## Ti3NiS6 (R-3)
r²SCAN results
atomic volume: 17 Å³ per atom
experimental value: volume 16.95 Å³/atom (diffraction)

## body-centered cubic sodium
AM05 results
atomic volume: 36 Å³ per atom
experimental value: volume 37.71 Å³/atom (5 K, diffraction)

## Zr2TiSnTe8 (P2/m)
r2SCAN+D3(BJ) results
atomic volume: 31 Å³ per atom

## Nb4SeS7 (P3m1)
GFN1-xTB (tight binding) results
remark: doubtful: it relaxed to a cell whose proportions differ from the given one's by over 8%
atomic volume: 16 Å³ per atom

## Mg8Hf3ZrPb4 (I4/mmm)
PBEsol results
atomic volume: 21 Å³ per atom

## Ca3SiO4Br2 (P-1)
r²SCAN results
atomic volume: 18 Å³ per atom

## Cr2GaC (chromium gallium carbide) (R-3m)
SevenNet-0 (machine-learned potential) results
atomic volume: 11 Å³ per atom

## Sr5Ta4O15 (P-3m1)
r²SCAN results
atomic volume: 13 Å³ per atom

## BaIrPtS5O (P1)
PBEsol results
atomic volume: 22 Å³ per atom

## MoO2Cl2 (Pmc21)
rVV10 results
atomic volume: 24 Å³ per atom

## Sn2GeTeSe3 (Cm)
PET-OMAD-S (machine-learned potential) results
atomic volume: 26 Å³ per atom

## TiSiO4 (titanium orthosilicate) (I41md)
MACE-MPA-0 (machine-learned potential) results
atomic volume: 9 Å³ per atom

## Al4NP2Sb (Pmm2)
PET-OMAD-S (machine-learned potential) results
atomic volume: 19 Å³ per atom

## Zr3SSe5 (Cm)
GFN1-xTB (tight binding) results
remark: doubtful: it relaxed to a cell whose proportions differ from the given one's by over 8%
atomic volume: 24 Å³ per atom

## NbAu2Ag (R3m)
MACE-MPA-0 (machine-learned potential) results
atomic volume: 18 Å³ per atom

## In6Al2PtO8 (Fm-3m)
HISS+SOC results
atomic volume: 14 Å³ per atom